Calculated properties

| compound | space group | case | functional | remark | result | experiment |
|---|---|---|---|---|---|---|
| Hf3TiSSe7 | - | sheet, +1% biaxial strain in its plane | LAK | - | computed band gap 0.61 eV | - |
| Cs4CdPb3Br12 | Im-3m | - | HSE06@PBE | - | computed smallest direct gap 3.019 eV | - |
| TiSi3O8 | C222 | - | GGA-PBEsol | - | mean electron effective mass 3.32 electron masses | - |
| HfZr | P-6m2 | biaxially strained by -1.5% in the (0001) plane | LDA | - | density of states within about 0.2 eV of the Fermi level 1.044 states/eV per atom; mean Fermi velocity 3.111 10⁵ m/s | - |
| GaAlNP | Pmc21 | biaxially strained by -1.5% in the (001) plane | GGA-PBEsol | - | volume 14.7 Å³ per atom | - |
| Sc4InN5 | R-3m | biaxially strained by -0.75% in the (0001) plane | GGA-PBEsol | - | energy relative to the unstrained cell 2.061 meV/atom; mean in-plane stress, positive in tension -3.641 GPa | - |
| Al2PN | P-4m2 | - | r²SCAN | - | computed band gap 0.00 eV | - |
| SrCaHfTiO6 | F-43m | - | GGA-PBEsol | - | formation energy -3.32 eV per atom | - |
| HfTiS2Se2 | - | sheet | optB86b-vdW | doubtful: the gap is so narrow that the bands may be crossed or inverted | computed band gap 0.14 eV | - |
| CuBiS2 | Amm2 | - | PBE+D3 | - | density of states within about 0.2 eV of the Fermi level 0.249 states/eV per atom; mean Fermi velocity 4.374 10⁵ m/s | - |
| GeBi2Sb2Te7 | P3m1 | +3% (0001) biaxial strain, out-of-plane dimension fixed | rev-vdW-DF2 | doubtful: the gap is so narrow that the bands may be inverted | mean electron effective mass 0.13 electron masses | - |
| Nb4CrN5 | I4/mmm | - | optB86b-vdW | not the ground state | net magnetic moment 0.27 μB per atom | - |
| LiGdOS | P4/nmm | biaxially strained by +1% in the (001) plane | MACE-MPA-0 (machine-learned potential) | - | energy relative to the unstrained cell 1.755 meV/atom; mean in-plane stress, positive in tension 1.683 GPa | - |
| AuGaAl | F-43m | - | r²SCAN | - | volume 18.3 Å³ per atom | - |
| titanium dioxide-II | Pbcn | - | optB88-vdW | - | volume 10.4 Å³ per atom | TiO2 (P42/mnm): volume = 10.38 Å³/atom (diffraction) |
| NiCu | P-3m1 | on the lattice of NiPt | GGA-PBE | - | net magnetic moment 0.27 μB per atom | - |
| In2BAlN4 | Cm | - | GGA-PBE | - | formation energy -0.11 eV per atom | - |
| SiGe | R-3m | - | r²SCAN | - | mean electron effective mass 0.24 electron masses | - |
| YSc2N3 | P-3m1 | biaxially strained by -2.4% in the (0001) plane | MACE-MPA-0+D3(BJ) (machine-learned potential) | - | energy relative to the unstrained cell 19.70 meV/atom; mean in-plane stress, positive in tension -11.11 GPa | - |
| PtPdSe2S2 | - | sheet, strained -0.8% along both in-plane axes | AM05 | - | ionization potential 5.17 eV | - |
| ScInN2 | R-3m | +4.5% uniaxial strain along [1-100] | GGA-PBEsol | doubtful: it includes the strain energy of another functional's geometry | energy relative to the unstrained cell 31.53 meV/atom | - |
| SiGe2N4 | P21/m | biaxially strained by +1% in the (010) plane | GGA-PBEsol | - | mean electron effective mass 0.33 electron masses | - |
| scandium tantalate (ScTaO4) | Cmmm | keeping the YTaO4 lattice | GGA-PBEsol | - | mean distance to the nearest neighbour 2.053 Å; mean distance from the Sc site to its 6 nearest neighbours 2.193 Å | - |
| CuPt-ordered Ga2PAs | - | - | GGA-PBE | - | volume 22.2 Å³ per atom | - |
| marcasite-type iron diselenide | - | - | SevenNet-l3i5+D3(BJ) (machine-learned potential) | - | volume 16.1 Å³ per atom | volume = 16.48 Å³/atom (50 K, diffraction) |
| KNiPS4 | P42/mnm | biaxially strained by +3% in the (001) plane | GGA-PBEsol | - | energy relative to the unstrained cell 8.108 meV/atom; mean in-plane stress, positive in tension 1.717 GPa | - |
| SbB2As3 | P-6m2 | -1% biaxial strain in the (0001) plane | PBE+D3(BJ) | doubtful | lattice constant c 24.25 Å; strain normal to the (0001) plane -0.226 % | - |
| PtCu | P4/mmm | - | PET-OMat-S (machine-learned potential) | without LO-TO splitting | highest zone-center phonon frequency 220 cm⁻¹ | - |
| MgZnW2O8 | P2 | - | GGA-PBEsol | - | computed smallest direct gap 3.131 eV | - |
| In2Al2N3P | Pmm2 | +3% [100] uniaxial strain | PET-OMAD-S (machine-learned potential) | - | energy relative to the unstrained cell 5.987 meV/atom; uniaxial stress, positive in tension 4.250 GPa | - |
| marcasite-type OsAs2 | - | - | GGA-PBE | - | volume 17.5 Å³ per atom | volume = 16.66 Å³/atom (298 K, diffraction) |
| Pb4C3Ge | Amm2 | +2% [001] uniaxial strain | GGA-PBEsol | - | longest distance from Ge to its first shell of neighbours 2.613 Å; mean transverse strain -0.647 % | - |